First-principles data

crystal & symmetry & system & method & remark & result & experiment \\
\hline
Ta$_{3}$Mo$_{2}$CrN$_{6}$ & No. 156 & O$_\text{N}$ (site 6 of 6), 5.56% O & DFT (PBEsol) & - & unit-cell parameter a 2.849 Å; lattice constant c 16.96 Å; average bond length at the dopant site (6 nearest neighbors) 2.240 Å; change in average atomic volume 0.149 % & - \\
(001)-oriented HfSnO$_{4}$ surface & No. 11 & 13.6 Å film & r2SCAN meta-GGA & - & surface formation energy 1.36 J m-2 & - \\
BAs & - & slab model of the (110) surface, about 14 Å thick, with Sb for the outermost As & DFT (PBE) & - & workfunction 4.37 eV & - \\
(001)-oriented Si surface & - & 5.5 Å film, hydrogen-capped & GLLB-SC & - & theoretical E$_{g}$ 3.21 eV & bulk Si (diamond cubic, Fd-3m): band gap = 1.12 eV (300 K, absorptance spectroscopy with Tauc analysis) \\
ZrN & No. 194 & - & DFT (PBEsol) & doubtful & ⟨v$_{F}$⟩ 4.612 10⁵ m/s & - \\
ordered MnSe$_{0.75}$Te$_{0.25}$ & No. 38 & nanosheet, 1 layer & PBE+D3(BJ) & - & density of states within about 0.2 eV of the Fermi energy 0.510 states/eV per atom; near-E$_{F}$ spin polarization 44.22 %; largest single-site spin moment (m$_{max}$) 1.567 Bohr magnetons & - \\
(100)-oriented ordered In$_{0.4}$Ga$_{0.6}$P surface & No. 44 & 8.0 Å film & DFT (PBE) & - & mean nearest-neighbour distance 2.400 Å; film thickness t from the outermost nuclear positions 6.699 Å; shortest interatomic distance 2.345 Å & - \\
ordered Ta$_{0.5}$Nb$_{0.5}$C & No. 166 & neutral V$_\text{Ta}$, 28-atom cell, from the pure elements & DFT (PBEsol) & - & defect formation enthalpy ΔH$_{f}$ 4.56 eV & - \\
FeAl$_{2}$F$_{9}$ & No. 164 & - & DFT (PBE) & - & V/N 13.0 Å³/atom & - \\
rhombohedral MoS$_{2}$ & - & nanosheet, 1 layer & DFT (PBEsol) & - & theoretical lowest direct band-gap energy E$_{dir}$ 1.767 eV & - \\
(001)-oriented CoNi surface & No. 227 & 3.5 Å film & DFT (PBEsol) & - & workfunction 4.88 eV & - \\
PbSnTe$_{2}$ & No. 2 & neutral V$_\text{Pb}$, 32-atom cell & DFT (PBE) & - & average outward displacement of the defect's nearest neighbors -0.002 Å; largest host-atom relaxation distance 0.198 Å & - \\
cubic AlP & - & Zn$_\text{Al}$, 1 in 16 & DFT (PBE) & - & unit-cell parameter a 5.504 Å; average bond length at the dopant site (4 nearest neighbors) 2.386 Å; change in average atomic volume -0.096 % & - \\
1T-PtSe2 & P-3m1 & sheet, 1 layer & PBE+D3(BJ) & - & ionization potential 5.65 eV & - \\
ordered Cd$_{0.75}$Zn$_{0.25}$S$_{0.5}$Te$_{0.5}$ & No. 35 & neutral V$_\text{Cd}$ (site 1 of 2), 32-atom cell, from the pure elements & DFT (PBEsol) & - & defect formation enthalpy ΔH$_{f}$ 2.33 eV & - \\
Al2CS & R3m & (11-20) surface, 6.8 Å film & DFT (PBEsol) & - & electron affinity χ 4.11 eV & - \\
PbBrCl & - & nanosheet & DFT (PBEsol) & - & theoretical E$_{g}$ 2.81 eV & - \\
(010)-oriented ordered Zr$_{0.5}$Ti$_{0.5}$C surface & No. 59 & 9.6 Å film & DFT (PBEsol) & - & density of states within about 0.2 eV of the Fermi energy 0.209 states/eV per atom & - \\
(110)-oriented WSiO$_{4}$ surface & No. 109 & 8.7 Å film & DFT (PBEsol) & - & mean nearest-neighbour distance 1.738 Å; film thickness t from the outermost nuclear positions 8.371 Å; shortest interatomic distance 1.619 Å & - \\
BaSrZrPbO$_{6}$ & No. 216 & - & MACE-MPA-0+D3(BJ) (machine-learned potential) & - & max. Γ phonon freq. (computed cell) 755.0 1/cm & - \\
(100)-oriented PtAuSn$_{8}$ surface & No. 21 & 12.9 Å film & DFT (PBEsol) & doubtful: the cells may differ in a second way, such as a distortion that only some of them made, so their differences needn't come from the stated change & surface formation energy 0.74 J m-2 & - \\
MoReS$_{2}$Se$_{2}$ & No. 8 & nanosheet, 2 layers & rev-vdW-DF2 & doubtful & workfunction 4.21 eV & - \\
NiCuSe$_{2}$S$_{2}$ & No. 10 & - & PET-OMat-S (machine-learned potential) & - & formation energy per atom -0.15 eV atom⁻¹ & - \\
IrCo3 & Cmc21 & (110) surface, 13.1 Å film & DFT (PBE) & - & density of states within about 0.2 eV of the Fermi energy 1.195 states/eV per atom; near-E$_{F}$ spin polarization -41.98 %; largest single-site spin moment (m$_{max}$) 1.926 Bohr magnetons & - \\